Calculated properties

PET-MAD-S 1.6+D3(BJ) (machine-learned potential) gives monoclinic Hf2SSe3 [C2/m, #12] (remark: without LO-TO splitting) a highest zone-center phonon frequency of 294 cm-1.
DFT (PBEsol) gives KCa2TaO5 [Immm] a mean electron effective mass of 1.16 m_e.
HSE06 hybrid DFT predicts that monoclinic MgNb2O6 (magnesium metaniobate) [P2_1/c, #14] has a calculated band gap of 4.5 eV. Measurements on MgNb2O6 (Pbcn) find an optical gap of 4.2 eV (single crystal, 15 K, optical absorption edge).
r2SCAN+D3(BJ) gives cubic Na3TeF [Pm-3m, #221] (-2.4% biaxial strain in the (001) plane) a calculated band gap of 3.2 eV.